Crystal & Space group & Case & Functional & Remark & Result & measured \\
\hline
AuSi$_4$Sb$_2$ & C2/m, No. 12 & +2% biaxial strain in the (001) plane & r2SCAN meta-GGA & - & calculated energy gap 0.00 eV & - \\
P$_9$Se$_4$S$_2$ & P$\bar{1}$, No. 2 & on the lattice of As9Se4S2 & BEEF-vdW & - & density of states within about 0.4 eV of the Fermi energy 0.382 states/eV per atom & - \\
antiperovskite Sc$_3$InN & Pm$\bar{3}$m, No. 221 & +1.5% uniaxial strain along [001] & DFT-LDA & - & atomic volume 16.8 Å3/atom & unstrained Sc3InN (Pm-3m): volume = 17.60 Å³/atom (diffraction) \\
MnFe3 & R-3m & +2.4% uniaxial strain along [0001] & SCAN & doubtful: the run may have ended in a false, metastable or unconverged electronic or spin state & net spin moment 1.88 μ_B/atom & - \\
Fe$_6$CoPt$_2$Rh & P4mm, No. 99 & - & r2SCAN meta-GGA & - & density of states within about 0.2 eV of the Fermi energy 0.580 states/eV per atom; spin polarization around the Fermi energy -50.81 %; largest single-site spin moment (m$_{max}$) 3.256 μ_B & - \\
CaCu3Si2 & P6/mmm & - & r2SCAN meta-GGA & - & elastic stiffness coefficient c$_{33}$ 248.7 GPa; elastic stiffness coefficient c$_{44}$ 54.82 GPa; VRH Poisson's ratio 0.275; longitudinal acoustic velocity (polycrystalline average) 5.759 km/s; transverse acoustic velocity v$_T$ in polycrystalline form 3.207 km/s; Debye temperature Θ$_D$ from the average sound velocity 430.8 K & - \\
In2Ga2BAs5 & Cm & +2% uniaxial strain along [100], other dimensions held & OFR2 & doubtful: the gap is so narrow that the bands may be crossed or inverted & calculated direct gap E$_g$,dir 0.037 eV & - \\
S & Pm$\bar{3}$m, No. 221 & - & DFT-LDA & - & bulk modulus B$_0$ 102 GPa & S (Fddd): bulk modulus = 7.8 GPa (298 K) \\
C6H2F4O2 & P21/c & +3% biaxial strain in the (010) plane, other dimensions held & rVV10 & - & energy difference ΔE with respect to the unstrained lattice 2.966 meV/atom; average in-plane stress (tensile positive) 1.363 GPa & - \\
MnNi$_2$In$_3$ & P4/mmm, No. 123 & at 6 GPa & HSE06 hybrid DFT & - & atomic volume 15.8 Å3/atom & - \\
C$_{10}$H$_{10}$Cl$_2$HgN$_6$O$_2$ & P$\bar{1}$, No. 2 & - & HSE06+D3 & - & calculated direct gap E$_g$,dir 3.943 eV & - \\
Ga$_2$AlB$_2$As$_5$ & Imm2, No. 44 & - & GGA-PBEsol & - & hole eff. mass (directional harmonic avg.) 0.194 m₀ & - \\
Sc$_2$HfZr$_2$Co$_2$ & P1, No. 1 & -1% uniaxial strain along [100] & HSE06 hybrid DFT & - & density of states within about 0.4 eV of the Fermi energy 0.825 states/eV per atom & - \\
ZrHf$_2$S & Cmcm, No. 63 & - & BEEF-vdW & - & atomic volume 19.2 Å3/atom & - \\
Ge$_4$Sn$_4$S$_2$Te$_5$Se & P2/m, No. 10 & +3% biaxial strain in the (001) plane & DFT-LDA & - & calculated energy gap 0.00 eV & - \\
AgAlPbO4 & I-4 & - & r2SCAN meta-GGA & - & E$_{form}$ -1.45 eV per atom & - \\
Ca$_2$Ni$_4$AgP$_3$ & P$\bar{4}$m2, No. 115 & - & GGA-PBEsol & - & bulk modulus B$_0$ 129 GPa & - \\
BaMgNH & P6$_3$mc, No. 186 & - & PET-MAD-S 1.6 (machine-learned potential) & without LO-TO splitting & ω$_{max}$(Γ) 1431 cm^-1 & - \\
GeSi$_7$ & Cm, No. 8 & +1.6% biaxial strain in the (010) plane, other dimensions held & r2SCAN meta-GGA & - & hole eff. mass (directional harmonic avg.) 0.206 m₀; average in-plane stress (tensile positive) 3.550 GPa & - \\
cotunnite (PbCl$_2$) & Pnma, No. 62 & - & r2SCAN meta-GGA & - & cell length a 7.672 Å; b 4.551 Å; lattice parameter c 9.179 Å; theoretical density 5.763 g/cm3; average nearest-neighbor distance ⟨d$_{NN}$⟩ 2.853 Å; shortest center-to-vertex distance in the Pb coordination polyhedron 2.829 Å & a = 7.608, b = 4.525, c = 9.03 Å (on the paper's own axes), density = 5.8 g/cm³ (cotunnite, 298 K) \\
FeGaO3 & P63/mmc & spins up-up-down-down & r2SCAN-L & - & net spin moment 0.00 μ_B/atom & FeGaO3 (orthorhombic Pc2_1n, Pna21): saturation moment per atom = 0.09 μB (ceramic, 5 K, vibrating sample magnetometry) \\
Mn2Ru3Pt2Ni3 & P4/mmm & - & WC & - & calculated energy gap 0.00 eV & - \\
CoPd$_2$Pt$_4$ & R3m, No. 160 & - & MACE-MPA-0 (machine-learned potential) & - & elastic stiffness coefficient c$_{44}$ 47.98 GPa; VRH Poisson's ratio 0.365; longitudinal acoustic velocity (polycrystalline average) 4.296 km/s; transverse acoustic velocity v$_T$ in polycrystalline form 1.978 km/s; Debye temperature Θ$_D$ from the average sound velocity 268.6 K & - \\
Cs$_3$SF & Pm$\bar{3}$m, No. 221 & - & SevenNet-l3i5 (machine-learned potential) & without LO-TO splitting & ω$_{max}$(Γ) 146 cm^-1 & - \\